DFT results

| compound | space group | case | functional | remark | result | experimental value |
|---|---|---|---|---|---|---|
| monoclinic SrLaMgRuO6 | Pc, #7 | (11-2) face | r2SCAN | may be polar | surface energy per unit area 1.52 J m⁻² | - |
| orthorhombic Cu2GeTeS2 | Imm2, #44 | - | r2SCAN | - | net magnetization 0.00 μ_B/atom | - |
| monoclinic ZnCrF5 | C2/c, #15 | (110) face | r2SCAN+U | - | IP 8.00 eV | - |
| YMnPb2 | Pbam | - | r2SCAN | - | maximum local magnetic moment 4.14 Bohr magnetons; Js 0.46 T; absolute DOS spin polarization at EF 6 %; lowest energy among non-FM spin configurations, referenced to FM 20.2 meV per magnetic atom | - |
| tetragonal Nd2MgZnAs2O2 | P-4m2, #115 | (103) face | r2SCAN+rVV10 | may be polar | surface energy per unit area 1.14 J m⁻² | - |
| PbSiF6 | R-3 | - | r2SCAN | - | bulk modulus 22 GPa | - |
| triclinic Al17O21N3 | P1, #1 | - | r2SCAN | - | crystal density 3.70 g/cm3; decomposition energy (negative if stable) 52 meV atom⁻¹; cohesive energy Ec 6.31 eV atom⁻¹ | - |
| rhombohedral Mn2FeSbO6 | R3, #146 | - | r2SCAN+U | - | net magnetization 0.50 μ_B/atom | Mn2FeSbO6 (ilmenite-type, Fe/Sb disordered, R-3): saturation moment per atom = 0.435 μB (ceramic, 10 K, SQUID magnetometry) |
| VO2(M1) | P21/c | - | DFT (HSE06) | - | HSE06 generalized Kohn–Sham gap underlying the G₀W₀ calculation 2.00 eV | - |
| eta-Fe5Si3 | - | - | r2SCAN | not an altermagnet | current spin polarization P (maximized over direction) 0.00 %; max. AM spin splitting 0.00 eV; average altermagnetic spin splitting 0.000 eV | - |
| NaCuO | I4/mmm | - | r2SCAN | - | G 25 GPa; Young's modulus of elasticity 64 GPa | - |
| tetragonal CuCd2GaTe4 | I-4, #82 | - | r2SCAN | - | G 20 GPa; Young's modulus of elasticity 51 GPa | - |
| CuCd2AlSe4 | Cm | - | r2SCAN | - | E_f -0.70 eV atom⁻¹ | - |
| orthorhombic LiAl2Te3I | Pma2, #28 | - | r2SCAN+rVV10 | - | volume 31.7 Å³/atom | - |
| Pb2O3 | P21/c | (100) surface | r2SCAN | - | surface energy per unit area 0.41 J m⁻² | - |
| thiospinel MnCr2S4 | - | (110) face | r2SCAN | - | surface energy per unit area 1.04 J m⁻² | - |